Within HSE, Ba₂NbIrO₆ (space group Fm3̄m) is found to have a V/N of 13.2 A^3/atom.
Ag₂MnGaSe₄ (space group C2) was studied in GGA-PBEsol, where its V/N equals 24.0 A^3/atom.
Mo₃Ru₂Ni (space group P6̄m2) was studied in GGA-PBEsol, where its V/N equals 13.9 A^3/atom.
Within optB88-vdW, CsNa₂NbO₄ (space group I4̄2m) is found to have a V/N of 18.1 A^3/atom.
CH₃Cl (space group Cmc2₁) (at 6 GPa) was studied in r2SCAN+rVV10, where its V/N equals 8.7 A^3/atom.
Within r²SCAN, HfAg (space group P4/nmm) is found to have a V/N of 19.2 A^3/atom.
Ba₆SnO₈ (space group Fm3̄m) (-3% (001) biaxial strain) was studied in PET-MAD-S 1.6 (machine-learned potential), where its V/N equals 20.0 A^3/atom.
LiTlGeF₆ (space group F4̄3m) was studied in GGA-PBEsol, where its V/N equals 14.2 A^3/atom.
Within SCAN+rVV10, ZrTa₂SnSe₈ (space group P2/m) (-2% strain applied along the [010] axis) is found to have a V/N of 24.4 A^3/atom.
Within GGA-PBEsol, Zr₅C₄ (space group R3̄m) is found to have a V/N of 14.1 A^3/atom.
Within PET-OMAD-S (machine-learned potential), Ag2CdGeSSe3 (space group P1) is found to have a V/N of 24.8 A^3/atom.
In3Al4AsBi6 (space group R3m) (-0.8% uniaxial strain along [0001]) was studied in PET-OMat-S+D3(BJ) (machine-learned potential), where its V/N equals 33.3 A^3/atom.
Sr₂Pt₆Si (space group C2/m) was studied in MACE-MPA-0 (machine-learned potential), where its V/N equals 19.0 A^3/atom.
orthorhombic CaVO3 (space group Pnma) (at 2 GPa) was studied in GGA-PBEsol (remark: doubtful), where its V/N equals 10.4 A^3/atom.
Within SevenNet-l3i5 (machine-learned potential), AgNi₄Sn (space group F4̄3m) is found to have a V/N of 13.6 A^3/atom.
KBiSTe (space group Cm) was studied in GGA-PBEsol, where its V/N equals 32.0 A^3/atom.
tin monosulfide (SnS) (space group Pmn2₁) was studied in r2SCAN+rVV10, where its V/N equals 24.1 A^3/atom. Experimentally, SnS (Pnma) has a volume of 24.54 Å³/atom (diffraction).
Within GGA-PBEsol, Ga (space group Pm-3n) is found to have a V/N of 18.1 A^3/atom. As measured, Ga (Cmcm) has a volume of 18.68 Å³/atom (257 K, diffraction).
Within PET-OMat-S (machine-learned potential), PtPdNi₆Si₄ (space group Pm) is found to have a V/N of 12.1 A^3/atom.
Sn₃S₂Se₄ (space group P3̄m1) (P3̄m1 atomic arrangement with 17% mixed pairs) was studied in rev-vdW-DF2, where its V/N equals 25.2 A^3/atom.
Ti₃Ru₄Ni₂Al₃ (space group P3̄m1) (P3̄m1 atomic arrangement with 33% mixed pairs) was studied in PET-OMat-S (machine-learned potential), where its V/N equals 13.7 A^3/atom.
Within GGA-PBEsol, UIrSi (space group Pnma) (+1% (001) biaxial strain) is found to have a V/N of 17.5 A^3/atom.
RuGa2 (space group P4/mmm) was studied in GGA-PBEsol, where its V/N equals 16.6 A^3/atom.
CuMn₂GeO₆ (space group R3) was studied in r²SCAN, where its V/N equals 9.9 A^3/atom.